Calculated properties

indium gallium aluminum arsenide (InGa3Al3As7) [#160] was studied in DFT (PBEsol) (remark: without LO-TO splitting), where its highest Γ-point phonon frequency equals 374 1/cm.
Within N12, Ga4Te2SeS [#160] is found to have an orientationally averaged effective hole mass (harmonic average) of 0.372 m_0.
Sc2Br4ICl [#8] was studied in vdW-DF3-opt1, where its mean atomic volume equals 30 A^3/atom.
RuNi3Si8 [Pm-3m] was studied in WC (remark: doubtful: it includes the strain energy of another functional's geometry), where its E_form equals -0.4 eV/atom.
Within DFT (PBEsol), low-cristobalite AlPO4 [C2221] is found to have a low-frequency dielectric constant of 4. Experiment gives AlPO4 (phase not stated) a static permittivity of 3 (microwave dielectric ceramic).
Within DFT (PBEsol), ω-titanium (-0.75% uniaxial strain along [0001]) (remark: without LO-TO splitting) is found to have a highest Γ-point phonon frequency of 226 1/cm.
Within DFT (PBEsol), InAl2N3 [Imm2] is found to have a lowest optical phonon frequency at Γ (imaginary shown as negative) of 162.0 1/cm, an average lattice thermal conductivity at 300 K of 80.19 W/m-K and an average κ_L at 300 K (isotopically pure) of 80.57 W/m-K.
Sr3S2Te [#164] was studied in PET-OMAD-S+D3(BJ) (machine-learned potential), where its arithmetic mean of the Voigt and Reuss shear moduli equals 30.92 GPa, its modulus of elasticity (Hill average) equals 76.86 GPa, its elastic tensor component C11 equals 88.76 GPa, its elastic tensor component C12 equals 25.29 GPa, its elastic tensor component C13 equals 36.13 GPa and its elastic tensor component C33 equals 76.02 GPa.
Within DFT (PBEsol), SrPtZn2 intermetallic [#166] (on the lattice of SrPtAl2) is found to have a DOS within ~0.2 eV of E_F of 0.469 states/eV per atom, an average Fermi velocity of 5.927 10⁵ m/s, a Drude plasma energy ħω_p averaged over directions of 5.181 eV, an ω_p (basal plane) of 6.141 eV, an intraband plasma energy for polarisation parallel to the c axis of 2.260 eV and a directionally averaged resistivity–mean free path product of 14.44 10⁻¹⁶ Ω m².
KCdCl2Br [#123] was studied in DFT-LDA (remark: without LO-TO splitting), where its highest Γ-point phonon frequency equals 273 1/cm.
B2 VRu [Pm-3m] (-3% biaxial strain in the (111) plane, other dimensions held) was studied in SCAN+rVV10, where its DOS within ~0.2 eV of E_F equals 1.298 states/eV per atom, its average Fermi velocity equals 3.625 10⁵ m/s, its ΔE vs. the undeformed cell equals 50.73 meV per atom and its average in-plane stress (tensile positive) equals -22.92 GPa.
Within HSE06 hybrid DFT, CsYSSe [#160] (on the lattice of CsScSSe) is found to have a theoretical energy gap of 2.5 eV.
Within mBEEF, LaPdCuZn intermetallic [#160] (-3.6% biaxial strain in the (11-20) plane) is found to have a theoretical energy gap of 0.0 eV.
Within r2SCAN+D3(BJ)-ATM, magnesium aluminum oxide (Mg3Al2O6) [#160] (on the lattice of Mg3Ga2O6) is found to have a ⟨ε_∞⟩ of 2.989, a zero-frequency electronic refractive index (directional average) of 1.729 and an optical birefringence (extraordinary minus ordinary) of -0.031.
KInSiGeO6 [#5] was studied in r2SCAN meta-GGA (remark: doubtful), where its orientationally averaged effective hole mass (harmonic average) equals 3.853 m_0.
stannite Cu2HgSnSe4 was studied in r2SCAN meta-GGA, where its unit cell dimension a equals 5.864 Å, its c lattice constant equals 11.48 Å, its mass density equals 6.411 g/cm³, its mean nearest-neighbor separation equals 2.473 Å, its shortest center-to-vertex distance in the Se coordination polyhedron equals 2.418 Å and its longest Se bond length in the first coordination shell equals 2.685 Å. As measured, Cu2HgSnSe4 (I-42m) has a = 5.83 Å and a density of 6.45 g/cm³ (tetragonal, experimental density).
Within r2SCAN meta-GGA, RbWF6 (rubidium hexafluorotungstate(V)) [#148] (on the lattice of RbCrF6) (remark: doubtful: the cells may be in different spin or electronic states, so their differences needn't come from the stated change) is found to have a lowest optical phonon frequency at Γ (imaginary shown as negative) of 90.08 1/cm.
BSi2As [#122] was studied in LAK, where its theoretical E_g^dir equals 0.608 eV.
Within PET-OMAD-S (machine-learned potential), MgGeN2 (magnesium germanium nitride) [#166] is found to have a lowest optical phonon frequency at Γ (imaginary shown as negative) of 213.1 1/cm, an average lattice thermal conductivity at 300 K of 19.63 W/m-K, a κ_L (⊥ c, 300 K) of 21.81 W/m-K, a lattice contribution to the c-axis thermal conductivity at 300 K of 15.27 W/m-K and an average κ_L at 300 K (isotopically pure) of 20.81 W/m-K.
Li2SnSTe2 [#156] was studied in HSE06 hybrid DFT, where its theoretical energy gap equals 0.0 eV.
Within r2SCAN meta-GGA, InGa5B2Sb8 [#160] (-2% uniaxial strain along [11-20]) (remark: without LO-TO splitting) is found to have a highest Γ-point phonon frequency of 546 1/cm.
TiNb2N3 [P63mc] was studied in WC (remark: doubtful: it includes the strain energy of another functional's geometry), where its E_form equals -1.1 eV/atom.
Sn4GeSi3 [R3m] (+2.25% shear strain between [1-100] and [0001]) was studied in HSE06 hybrid DFT (remark: doubtful), where its theoretical E_g^dir equals 0.341 eV.
Within PET-MAD-S 1.6 (machine-learned potential), BaTi2O5 (barium dititanate) [#59] is found to have an arithmetic mean of the Voigt and Reuss shear moduli of 35.81 GPa, a modulus of elasticity (Hill average) of 88.69 GPa, an isotropic Poisson ratio (VRH) of 0.238, a longitudinal sound velocity v_l (polycrystalline) of 4.912 km/s, a speed of sound (shear waves, polycrystal) of 2.878 km/s and a Debye temperature (elastic) of 385.0 K.
Within PET-OMat-S (machine-learned potential), RuCuAl intermetallic [#107] is found to have an arithmetic mean of the Voigt and Reuss shear moduli of 51.46 GPa, a modulus of elasticity (Hill average) of 139.7 GPa, an isotropic Poisson ratio (VRH) of 0.357, a longitudinal sound velocity v_l (polycrystalline) of 5.369 km/s, a speed of sound (shear waves, polycrystal) of 2.533 km/s and a Debye temperature (elastic) of 358.9 K.
Zr2MoS6 [C2/m] was studied in rVV10, where its mean atomic volume equals 22 A^3/atom.
BaBi2O6 [P-31m] was studied in r2SCAN meta-GGA (remark: without LO-TO splitting), where its highest Γ-point phonon frequency equals 572 1/cm.
CaLaPdZn [Amm2] was studied in DFT (PBEsol), where its lowest optical phonon frequency at Γ (imaginary shown as negative) equals 76.39 1/cm, its total EPC strength λ equals 0.641 and its electronic mean free path at T = 300 K equals 4.183 nm.
BaGa3Sn [I4mm] was studied in r2SCAN meta-GGA, where its lowest optical phonon frequency at Γ (imaginary shown as negative) equals 61.22 1/cm.
Na2Hg2TeSe [#12] was studied in r2SCAN+SOC, where its mean atomic volume equals 31 A^3/atom.
Rb4Pt2S2TeSe [#8] was studied in r2SCAN meta-GGA (remark: doubtful), where its orientationally averaged effective hole mass (harmonic average) equals 1.008 m_0.
Within r2SCAN meta-GGA, strontium calcium ruthenium oxide (Sr2CaRuO6) [#87] is found to have a mean atomic volume of 14 A^3/atom.